According to GGA-PBE, a (101̄0)-oriented wurtzite aluminum nitride surface (thickness t = 10.8 Å) has an electron affinity χ of 3.01 eV. Experiment gives AlN (P63mc) an electron affinity of 1.9 eV.
According to DFT-LDA, a (1 0 0)-oriented ordered In₀.₅Ga₀.₅P₀.₅As₀.₅ surface (Pmn2₁) (thickness t = 8.3 Å) has an electron affinity χ of 4.13 eV.
According to RPBE, the (100) surface of monoclinic GaAlO3 (C2/m) (5.8 Å film) has an electron affinity χ of 3.28 eV.
At the GGA-PBEsol level, a (112̄0)-oriented CuPt-ordered GaP₀.₅As₀.₅ surface (R3m) (thickness t = 8.0 Å) shows an electron affinity χ of 4.19 eV.
At the GGA-PBE level, a (001) slab of GeO₂ (germanium dioxide) (ca. 7 Å thick, outermost germanium exchanged for silicon) shows an electron affinity χ of 6.99 eV.
At the rSCAN level, a (1 0 0)-oriented rutile titanium dioxide surface (thickness t = 9.2 Å) shows an electron affinity χ of 5.39 eV. In experiments on TiO2 (rutile, P42/mnm), the electron affinity is 3.9 eV (approximate).
At the HSE level, a (0 1 0) slab of lanthanum yttrium scandium oxide (LaYSc₂O₆) (Cm) (thickness t = 5.2 Å) shows an electron affinity χ of 1.34 eV.
At the WC level, a (1 0 0)-oriented PdSeS surface (Pca2₁) (thickness t = 11.7 Å) shows an electron affinity χ of 4.59 eV.
According to r²SCAN, a (101̄0)-oriented wurtzite indium antimonide surface (thickness t = 15.9 Å) has an electron affinity χ of 3.98 eV. In experiments on InSb (cubic, F-43m), the electron affinity is 4.59 eV.
At the HSE06@PBE level, the (100) surface of Zn5SeTe4 (I-4) (14.2 Å film) shows an electron affinity χ of 3.70 eV.
According to GGA-PBEsol, a two-dimensional (2D) nanosheet of ZrSe₃ (zirconium triselenide) has an electron affinity χ of 4.88 eV.
At the r²SCAN level, a (112̄0)-oriented wurtzite magnesium telluride surface (thickness t = 11.5 Å) shows an electron affinity χ of 2.94 eV.
According to GGA-PBEsol, a (0 1 0) slab of silver thallium telluride (AgTlTe) (Pnma) (thickness t = 9.7 Å) has an electron affinity χ of 3.66 eV.
At the rev-vdW-DF2 level, a two-dimensional (2D) nanosheet of GeBi₂Te₄ (R3m) (1 monolayer) (remark: doubtful) shows an electron affinity χ of 5.04 eV.
According to GGA-PBEsol, a (0 1 0) slab of magnesium tin oxide (MgSn₂O₃) (P2₁/m) (thickness t = 4.0 Å) has an electron affinity χ of 2.45 eV.
According to GGA-PBEsol, a (1 1 0) slab of roquesite (copper indium sulfide) (thickness t = 3.9 Å) has an electron affinity χ of 4.02 eV. Measurements on CuInS2 (chalcopyrite, I-42d) find an electron affinity of 4.04 eV.
At the GGA-PBEsol level, a (1 0 0) slab of bismuth tantalum telluride (BiTaTe₄) (Pmn2₁) (thickness t = 7.7 Å) shows an electron affinity χ of 4.34 eV.
According to HSE06@PBE, a two-dimensional (2D) nanosheet of ordered Sn₀.₅Ge₀.₅SSe (Pm) (2-layer) (remark: doubtful) has an electron affinity χ of 5.81 eV.
According to r²SCAN, a (112̄0)-oriented ordered In₀.₅Al₀.₅N surface (P3m1) (thickness t = 8.3 Å) has an electron affinity χ of 4.16 eV.
At the revTPSS level, a (112̄0)-oriented ordered CdS₀.₅Se₀.₅ surface (P3m1) (thickness t = 8.6 Å) shows an electron affinity χ of 4.16 eV.
According to GGA-PBEsol, a (1 1 1)-oriented vacancy-ordered double perovskite rubidium hexaiodoplatinate surface (thickness t = 6.4 Å) has an electron affinity χ of 4.59 eV.
At the GGA-PBEsol level, a (0 1 0)-oriented ordered Mg₀.₈Zn₀.₂O surface (Immm) (thickness t = 6.3 Å) shows an electron affinity χ of 2.25 eV.
At the GGA-PBE level, a (112̄0)-oriented Ga₃AsSb₂ surface (P3m1) (thickness t = 6.4 Å) shows an electron affinity χ of 4.51 eV.
According to r²SCAN, a (112̄0)-oriented ordered Si₀.₅Ge₀.₂₅Sn₀.₂₅ surface (R3m) (10.2 Å thick hydrogen-passivated film) has an electron affinity χ of 3.46 eV.
According to GGA-PBE, a (0 1 0) slab of barium zinc arsenide (Ba₃Zn₂As₄) (C2/m) (thickness t = 4.5 Å) has an electron affinity χ of 2.28 eV.
According to DFT-LDA, a (111) slab of Cs₂GeCl₆ (cesium hexachlorogermanate) (thickness: approx. 11 Å) has an electron affinity χ of 4.62 eV.
According to GGA-PBEsol, a (112̄0)-oriented Ga₂NAs surface (P3m1) (thickness t = 5.4 Å) has an electron affinity χ of 4.54 eV.
At the PBE+D3(BJ) level, a two-dimensional (2D) nanosheet of ordered In₀.₅Ga₀.₅S₀.₂₅Se₀.₇₅ (Cm) (1 monolayer) (remark: doubtful) shows an electron affinity χ of 4.40 eV.
At the HSE06+D3(BJ) level, a (1 1 0)-oriented cubic zinc sulfide surface (thickness t = 3.8 Å) shows an electron affinity χ of 2.77 eV. Measurements on it find an electron affinity of 3.8 eV ((110) face, photoemission ionisation energy minus band gap).
According to GGA-PBE, a (112̄0)-oriented GaAlNAs surface (R3m) (thickness t = 3.5 Å) has an electron affinity χ of 3.27 eV.
At the r²SCAN level, a (112̄0) slab of lithium tin nitride (Li₂SnN₂) (P3̄m1) (thickness t = 8.1 Å) shows an electron affinity χ of 3.50 eV.
At the GGA-PBEsol level, a (0 0 1)-oriented α-cristobalite silica surface (P4₁2₁2) (thickness t = 8.8 Å) shows an electron affinity χ of 4.51 eV. Experimentally, SiO2 (amorphous) has an electron affinity of 0.9 eV (300 K, approximate).